We ran DFT (r2SCAN) on Cs2PtI3F3 (space group Fmm2) (remark: doubtful) and found that its unit cell dimension a is 9.167 Å. When H2CdGeO4 (space group No. 6) (-0.5% isotropic strain within the (001) plane) is calculated with DFT (PBEsol), the unit cell dimension a is 4.554 Å, the lattice constant b is 3.018 Å, the c-axis length is 5.165 Å, the calculated density is 5.878 g/cm^3, the average nearest-neighbor distance is 1.398 Å and the largest Cd–ligand distance in the first coordination shell is 2.784 Å. We ran DFT (PBE) on HfTiS4 (space group No. 115) (pressure: 8 GPa) and found that its unit cell dimension a is 4.219 Å, its c-axis length is 6.101 Å, its calculated density is 5.423 g/cm^3, its average nearest-neighbor distance is 2.449 Å, its shortest Hf–neighbor distance in the first coordination shell is 2.480 Å and its largest Hf–ligand distance in the first coordination shell is 2.480 Å. When W2SSe2Te (space group No. 156) (P3m1 site ordering, fraction of unlike pairs = 22%) is calculated with r²SCAN+D3(BJ), the unit cell dimension a is 3.319 Å, the c-axis length is 13.20 Å, the calculated density is 9.039 g/cm^3 and the average nearest-neighbor distance is 2.526 Å. When AgNiTaO4 (space group No. 95) is calculated with PBE+U, the unit cell dimension a is 6.486 Å and the c-axis length is 8.474 Å. When Rb2Mn5As4 (space group Cmcm) is calculated with DFT (PBE), the unit cell dimension a is 11.82 Å, the lattice constant b is 6.855 Å and the c-axis length is 11.89 Å. We ran DFT (PBEsol) on Co3Fe (space group No. 12) (-1.2% isotropic strain within the (001) plane) and found that its unit cell dimension a is 8.073 Å, its lattice constant b is 2.438 Å, its c-axis length is 4.305 Å, its calculated density is 9.240 g/cm^3, its average nearest-neighbor distance is 2.429 Å and its shortest Co–neighbor distance in the first coordination shell is 2.428 Å. When NbTi3O8 (space group No. 12) (-1.2% isotropic strain within the (001) plane) is calculated with DFT (PBE), the unit cell dimension a is 9.300 Å, the lattice constant b is 5.913 Å, the c-axis length is 4.774 Å, the calculated density is 4.612 g/cm^3, the average nearest-neighbor distance is 1.976 Å and the shortest Nb–neighbor distance in the first coordination shell is 1.994 Å. When Nb3Fe2CoB (space group No. 227) is calculated with DFT (PBE), the unit cell dimension a is 11.55 Å. We ran PBE+D3(BJ) on tetragonal BiOCl (ε_[001] = +1%, uniaxial) and found that its unit cell dimension a is 3.901 Å, its c-axis length is 7.401 Å, its calculated density is 7.681 g/cm^3, its average nearest-neighbor distance is 2.575 Å, its shortest O–neighbor distance in the first coordination shell is 2.331 Å and its largest O–ligand distance in the first coordination shell is 2.331 Å. As measured, unstrained BiOCl (P4/nmm) has a density of 7.72 g/cm³ (288 K). As measured, unstrained BiOCl (tetragonal, P4/nmm) has a = 3.883, c = 7.347 Å. When In2Ga5AlP8 (space group P3m1) (+3% uniaxial strain along [1-100]) is calculated with DFT (PBEsol), the unit cell dimension a is 3.990 Å, the c-axis length is 25.75 Å, the calculated density is 4.070 g/cm^3, the average nearest-neighbor distance is 2.391 Å, the shortest P–neighbor distance in the first coordination shell is 2.354 Å and the largest P–ligand distance in the first coordination shell is 2.544 Å. When OsAl2 (space group I4/mmm) (+1.6% biaxial strain in the (001) plane) is calculated with DFT (PBE), the unit cell dimension a is 3.235 Å, the c-axis length is 8.251 Å, the calculated density is 9.394 g/cm^3, the average nearest-neighbor distance is 2.653 Å, the shortest Os–neighbor distance in the first coordination shell is 2.653 Å and the largest Os–ligand distance in the first coordination shell is 3.235 Å. In experiments on unstrained OsAl2 (I4/mmm), a = 3.162, c = 8.302 Å. We ran DFT (PBEsol) on K2SbNbO6 (space group No. 25) (-2% isotropic strain within the (100) plane) and found that its unit cell dimension a is 4.011 Å, its lattice constant b is 7.770 Å, its c-axis length is 3.925 Å, its calculated density is 5.279 g/cm^3, its average nearest-neighbor distance is 2.122 Å and its shortest Nb–neighbor distance in the first coordination shell is 1.942 Å. When TiTaW2N4 (space group No. 156) is calculated with DFT (PBE), the unit cell dimension a is 3.078 Å, the c-axis length is 12.02 Å, the calculated density is 10.99 g/cm^3, the average nearest-neighbor distance is 1.962 Å, the shortest Ta–neighbor distance in the first coordination shell is 1.993 Å and the largest Ta–ligand distance in the first coordination shell is 2.110 Å. When Al2NP (space group No. 160) (-0.75% isotropic strain within the (0001) plane) is calculated with DFT (PBE), the unit cell dimension a is 3.455 Å, the c-axis length is 17.53 Å, the calculated density is 2.719 g/cm^3, the average nearest-neighbor distance is 2.035 Å, the shortest N–neighbor distance in the first coordination shell is 1.911 Å and the largest N–ligand distance in the first coordination shell is 2.064 Å. We ran DFT (PBE) on MnS2 (space group No. 227) and found that its unit cell dimension a is 9.609 Å, its calculated density is 3.565 g/cm^3 and its average nearest-neighbor distance is 2.340 Å. Experimentally, MnS2 (hauerite, Pa-3) has a density of 3.5 g/cm³. When TaWS2Te2 (space group No. 187) is calculated with PBE+D3(BJ), the unit cell dimension a is 3.375 Å, the c-axis length is 12.87 Å, the calculated density is 8.947 g/cm^3 and the average nearest-neighbor distance is 2.601 Å. We ran PBE+D3(BJ) on CdZnCl4 (space group No. 12) (+1.2% isotropic strain within the (100) plane) and found that its unit cell dimension a is 11.73 Å, its lattice constant b is 3.735 Å, its c-axis length is 6.536 Å, its calculated density is 3.776 g/cm^3, its average nearest-neighbor distance is 2.520 Å and its shortest Cd–neighbor distance in the first coordination shell is 2.643 Å. We ran PBE+D3(BJ) on Zr2WMoS8 (space group No. 6) (+1% isotropic strain within the (001) plane) and found that its unit cell dimension a is 5.917 Å, its lattice constant b is 3.338 Å, its c-axis length is 11.88 Å, its calculated density is 5.169 g/cm^3, its average nearest-neighbor distance is 2.450 Å and its shortest Zr–neighbor distance in the first coordination shell is 2.523 Å. When PtS (space group P42/mmc) is calculated with DFT (r2SCAN), the unit cell dimension a is 3.495 Å, the c-axis length is 6.111 Å, the calculated density is 10.10 g/cm^3 and the average nearest-neighbor distance is 2.321 Å. In experiments on it, a = 3.469, c = 6.109 Å (tetragonal, B17) and the density is 10.25 g/cm³. When Hf2MnGa2Si (space group No. 57) is calculated with DFT (PBE), the unit cell dimension a is 9.449 Å, the lattice constant b is 7.858 Å and the c-axis length is 5.521 Å. We ran PBE+U on MnTe2O6 (space group No. 14) and found that its unit cell dimension a is 5.314 Å, its lattice constant b is 7.002 Å, its c-axis length is 9.081 Å and its conventional unit cell angle β is 124.6 deg. We ran rev-vdW-DF2 on Pb5Ge3O8 (space group No. 8) (pressure: 1 GPa) and found that its unit cell dimension a is 5.014 Å, its lattice constant b is 4.875 Å, its c-axis length is 22.03 Å, its calculated density is 8.522 g/cm^3, its average nearest-neighbor distance is 2.063 Å and its ⟨dNN⟩ (Pb site, 4-fold coordination) is 2.434 Å. We ran DFT (PBEsol) on InAl3N3As (space group No. 156) (+3% isotropic strain within the (0001) plane) and found that its unit cell dimension a is 3.481 Å, its c-axis length is 11.25 Å, its calculated density is 4.399 g/cm^3, its average nearest-neighbor distance is 2.013 Å, its shortest In–neighbor distance in the first coordination shell is 2.143 Å and its largest In–ligand distance in the first coordination shell is 2.219 Å.